Simulation summary

* tetragonal CHN: r²SCAN+D4 volume 12.7 Å³ per atom
* MgS [R3m]: DFT-HSE06 theoretical band gap 4.52 eV
* AlIn [Amm2]: DFT-r2SCAN density of states within about 0.4 eV of the Fermi level 0.443 states/eV per atom
* Ba$_3$FeTa$_2$O$_9$ [P$\bar{3}$m1], -1.5% (0001) biaxial strain: DFT-HSE06 magnetic moment 0.27 μB per atom
* D022 NbPd$_3$ [I4/mmm], +1.2% (001) biaxial strain: SCAN volume 15.3 Å³ per atom; vs lab value: unstrained NbPd3 (I4/mmm): volume 14.90 Å³/atom (diffraction)
* Sc3IrRhGe [I4/mmm]: DFT-r2SCAN formation energy -0.96 eV per atom
* CaIn$_2$SnO$_6$ [R$\bar{3}$]: DFT-PBEsol electron effective mass 0.31 electron masses
* Pt$_5$SSe$_4$Te$_5$ [P3m1], +1% (0001) biaxial strain: DFT (LDA) density of states within about 0.4 eV of the Fermi level 0.370 states/eV per atom
* Zr$_6$SiGe$_5$ [C2]: GAM formation energy -0.80 eV per atom
* Pb4GaTaO8 [Cmmm]: DFT-r2SCAN formation energy -1.82 eV per atom
* Mg$_2$HfGeO$_6$ [R3], R3 configuration, 46% heteroatomic pairs: M06 theoretical band gap 6.79 eV
* NaBiTi$_2$O$_6$ [R3], ε$_{biax}$ = +2.4% in the (0001) plane, all other strains zero: PET-OMAD-S (machine-learned potential) energy relative to the unstrained cell 13.56 meV/atom, mean in-plane stress, positive in tension 7.253 GPa
* AlGeTe$_3$ [P$\bar{3}$1m]: rev-vdW-DF2 (remark: doubtful) electron effective mass 0.10 electron masses
* TiSn2NbSe8 [P3m1], -3% biaxial strain in the (0001) plane: r²SCAN+D3(BJ) lattice constant a 3.572 Å, lattice constant c 25.12 Å, density 6.041 g/cm³, mean distance to the nearest neighbour 2.614 Å, shortest distance from Se to its first shell of neighbours 2.554 Å, longest distance from Se to its first shell of neighbours 2.646 Å
* PbZrPI [R3m]: MACE-MPA-0 (machine-learned potential) (remark: doubtful: it relaxed to a cell whose proportions differ from the given one's by over 8%) lowest optical phonon at the zone centre (negative if imaginary) 58.17 cm⁻¹
* BiBr$_2$I [C2/m]: DFT-r2SCAN electron effective mass 0.69 electron masses
* MgLaIrGe$_2$ [F222], F222 site ordering: DFT-r2SCAN theoretical band gap 0.00 eV
* Co$_2$CuAl$_4$ [R$\bar{3}$m]: GAM (remark: doubtful: it relaxed to a cell whose proportions differ from the given one's by over 8%) volume 12.9 Å³ per atom
* CaB$_2$Te$_4$ [I4/m]: rVV10 (remark: doubtful: it includes the strain energy of another functional's geometry) formation energy -0.08 eV per atom
* K2CeAg2S4 [C2/m, monoclinic]: DFT-r2SCAN theoretical smallest direct gap 0.562 eV
* Ba$_2$AuCuP$_2$ [P$\bar{6}$m2], 6 GPa: DFT-r2SCAN lattice constant a 4.211 Å, lattice constant c 8.897 Å, density 7.256 g/cm³, mean distance to the nearest neighbour 2.708 Å, mean distance from the P site to its 3 nearest neighbours 2.431 Å
* Cd$_2$Al$_2$S$_2$Se$_3$ [P$\bar{3}$m1]: r²SCAN+D3(BJ) density 4.636 g/cm³, mean distance to the nearest neighbour 2.409 Å, lattice constant a 3.884 Å, lattice constant c 15.90 Å, mean distance from the Cd site to its 6 nearest neighbours 2.729 Å
* PtAs2 [Pa-3]: LAK volume 18.8 Å³ per atom; vs lab value: volume 17.70 Å³/atom (diffraction)
* Ce$_4$PdPtN$_4$ [Cmmm]: DFT-PBEsol formation energy -1.39 eV per atom
* C26H12Br4GaS14 [P21/m], +0.8% biaxial strain in the (001) plane: r²SCAN+D3(BJ) density of states within about 0.4 eV of the Fermi level 0.056 states/eV per atom
* W$_2$Nb$_3$Ni [Pmmm]: DFT-HSE06 density of states within about 0.2 eV of the Fermi level 0.741 states/eV per atom
* LaY2RhPd2Al3 [Amm2], -3% uniaxial strain along [001]: DFT-PBEsol theoretical band gap 0.00 eV
* Ga$_4$AlBP$_6$ [P3m1]: DFT-r2SCAN elastic constant C13 44.39 GPa, elastic constant C33 212.7 GPa, elastic constant C44 55.08 GPa, Poisson's ratio (Hill average) 0.237, Vickers hardness (empirical estimate) 9.083 GPa, longitudinal speed of sound in a polycrystal 6.884 km/s
* rhombohedral LaAlO3 [R-3c]: TASK electron effective mass 0.79 electron masses
* TiSSe, two-dimensional crystal, +4% in-plane uniaxial strain perpendicular to the shortest lattice vector, other dimensions fixed: GFN1-xTB (tight binding) lowest optical phonon at the zone centre (negative if imaginary) 143.9 cm⁻¹
* Cu$_2$GaAlO$_4$ [P$\bar{3}$m1]: DFT-PBEsol (remark: doubtful) hole mass (harmonic mean over directions) 3.927 m_e
* TlLiZnS2 [I-4m2]: DFT-PBEsol (remark: without LO-TO splitting) highest zone-center phonon 434 cm⁻¹